Calculated properties

[HSEsol] ceria (CeO₂): average volume per atom = 12.8 Å³ per atom; vs expt.: volume = 13.18 Å³/atom (298 K, diffraction)
[MACE-MPA-0 (machine-learned potential)] Sr₃Ru₂Se₇ in I4/mmm (remark: doubtful: it relaxed to a cell whose proportions differ from the given one's by over 8%): formation energy from the elements = -0.94 eV/atom
[PET-OMat-S (machine-learned potential)] KNa₂Au₃AsP in P1: bulk modulus = 28 GPa
[hybrid DFT (HSE06)] LuZnPO in R3̄m, +1.2% uniaxial strain along [0001]: average lateral strain = -0.241 %
[B1WC] CdI2-type SiS₂: strong-absorption edge at α = 10 × 10⁴ cm⁻¹ = 4.593 eV, R(589 nm) = 20.87 %, n at 589 nm = 2.682, extinction coefficient at 589 nm = 0.000, n at 193 nm = 3.484, extinction coefficient at 193 nm = 1.409
[revTPSS] SrAuO₂ in Cmmm: electronic density of states near the Fermi level (within about 0.2 eV) = 0.064 states/eV per atom
[r²SCAN+rVV10] Bi₂Ga₂Te₃S₃ in Pm: formation energy from the elements = -0.34 eV/atom
[GFN1-xTB (tight binding)] Ga4Al3As7 in C2, C2 order with 48% unlike pairs: average volume per atom = 23.0 Å³ per atom
[hybrid DFT (HSE06)] FePt₃Ni₂ in P1̄, P-1 order (remark: doubtful: it includes the strain energy of another functional's geometry): energy per atom referenced to the C2/m atomic arrangement = -23.50 meV/atom
[hybrid DFT (HSE06)] HfSn₂Se₆, two-dimensional crystal, on the lattice of HfSn2S6: E_vac − E_CBM = 5.14 eV
[vdW-DF3-opt2] ScPd₅Al₄ in P4/mmm: electronic density of states near the Fermi level (within about 0.2 eV) = 0.428 states/eV per atom
[DFT (r2SCAN)] Sn₃PtS₇Te in R3m (remark: doubtful): conduction-band effective mass = 0.58 m_0
[TPSS] IrAuS₄ in P2/m: calculated band-gap energy = 0.58 eV
[DFT-PBEsol] AlCu₆ in C2/m, on the lattice of CoCu6: electronic density of states near the Fermi level (within about 0.2 eV) = 0.290 states/eV per atom
[BLYP] Ti₂FeIr₂CuGa₂ in P4̄m2, P-4m2 order with 100% unlike pairs: electronic density of states near the Fermi level (within about 0.4 eV) = 0.589 states/eV per atom
[DFT-PBEsol] zinc-blende SiGe in F-43m: bulk modulus = 82 GPa
[DFT (r2SCAN)] Au₂HgSnSSe₃ in Cm: conduction-band effective mass = 0.33 m_0
[DFT-PBEsol] Cu₂Ga₂S₃Te in C2 (remark: without LO-TO splitting): highest Γ-point phonon frequency = 332 cm^-1
[PET-OMat-S (machine-learned potential)] Ca₈Ni₃Pt in Pm: min. optical phonon freq. at Γ (imag. as negative) = 23.50 cm^-1
[SevenNet-0 (machine-learned potential)] BaMgPH in P4/nmm: average volume per atom = 23.6 Å³ per atom
[PET-OMat-S (machine-learned potential)] Na₃Eu₃Sb₂Bi in P6̄2m: average volume per atom = 31.4 Å³ per atom
[HSE06@PBE] GeSiO₄ in P4̄2₁m, +1.6% biaxial strain in the (001) plane: calculated lowest direct bandgap = 4.906 eV
[hybrid DFT (HSE06)] Li₇Ga in P1̄: min. optical phonon freq. at Γ (imag. as negative) = 103.2 cm^-1
[DFT (r2SCAN)] CuGa2PS2 in I-4m2, +4.5% uniaxial strain along [001], other dimensions held: calculated band-gap energy = 0.69 eV